Within r²SCAN, rocksalt InAs (Fm-3m) (remark: without LO-TO splitting) is found to have a highest zone-center phonon frequency of 113 cm⁻¹. In the lab, InAs (F-43m) shows a highest zone-centre phonon of 217 cm⁻¹ (at room temperature, by Raman scattering).
rocksalt NaBr ((001) plane strained biaxially by -1.2%) was studied in PBE+D3(BJ) (remark: without LO-TO splitting), where its highest zone-center phonon frequency equals 160 cm⁻¹. Measurements on NaBr (Fm-3m) find a highest zone-centre phonon of 135 cm⁻¹ (film, far-infrared transmission).
SiGe (P3m1) ((0001) plane strained biaxially by +0.8%) was studied in GFN1-xTB (tight binding) (remark: without LO-TO splitting), where its highest zone-center phonon frequency equals 423 cm⁻¹. Experiment gives Si0.5Ge0.5 (diamond-type random alloy, Fd-3m) a highest zone-centre phonon of 490 cm⁻¹ (film, 300 K, Raman scattering).
CrHf2Ti3N6 (P-6) was studied in MACE-MPA-0 (machine-learned potential) (remark: without LO-TO splitting), where its highest zone-center phonon frequency equals 600 cm⁻¹.
Within LDA, beta-GaS (under biaxial strain of +4.5% in the (0001) plane, other dimensions fixed) (remark: without LO-TO splitting) is found to have a highest zone-center phonon frequency of 337 cm⁻¹. When unstrained GaS (layered hexagonal, P63/mmc) is measured, the highest zone-centre phonon is 359 cm⁻¹ (Raman spectroscopy).
MgO (P4_2/mnm) (in the ZnO lattice) was studied in PET-OMat-S (machine-learned potential) (remark: without LO-TO splitting), where its highest zone-center phonon frequency equals 591 cm⁻¹. When unstrained MgO (rocksalt, Fm-3m) is measured, the highest zone-centre phonon is 396.5 cm⁻¹ (single crystal, 295 K, infrared reflectance).
Ga2ZnNi (P-3m1) (6 GPa) was studied in PET-MAD-S 1.6 (machine-learned potential) (remark: without LO-TO splitting), where its highest zone-center phonon frequency equals 307 cm⁻¹.
VZrHfN3 (P3m1) was studied in PET-OMat-S (machine-learned potential) (remark: without LO-TO splitting), where its highest zone-center phonon frequency equals 535 cm⁻¹.
Within PBEsol, Hg4Se3Te (P3m1) (remark: without LO-TO splitting) is found to have a highest zone-center phonon frequency of 172 cm⁻¹.
Within PBEsol, Ge3As4 (I-43d) (-1.6% biaxial strain in the (001) plane) (remark: without LO-TO splitting) is found to have a highest zone-center phonon frequency of 264 cm⁻¹.
Within optB88-vdW, WMoTe4 (P-6m2) (remark: without LO-TO splitting) is found to have a highest zone-center phonon frequency of 271 cm⁻¹.
Within PBEsol, chalcopyrite SnBeAs2 (uniaxially strained by +0.5% along [110]) (remark: without LO-TO splitting) is found to have a highest zone-center phonon frequency of 530 cm⁻¹.
Ga4PAs2Sb (Amm2) was studied in GFN1-xTB (tight binding) (remark: without LO-TO splitting), where its highest zone-center phonon frequency equals 284 cm⁻¹.
Within MACE-MPA-0 (machine-learned potential), NbBaO2S (P4/mmm) (remark: without LO-TO splitting) is found to have a highest zone-center phonon frequency of 349 cm⁻¹.
CsInP2S6 (Imm2) was studied in PET-OMat-S+D3(BJ) (machine-learned potential) (remark: without LO-TO splitting), where its highest zone-center phonon frequency equals 626 cm⁻¹.
PbAg2GeO4 (Ama2) was studied in MACE-MPA-0 (machine-learned potential) (remark: without LO-TO splitting), where its highest zone-center phonon frequency equals 628 cm⁻¹.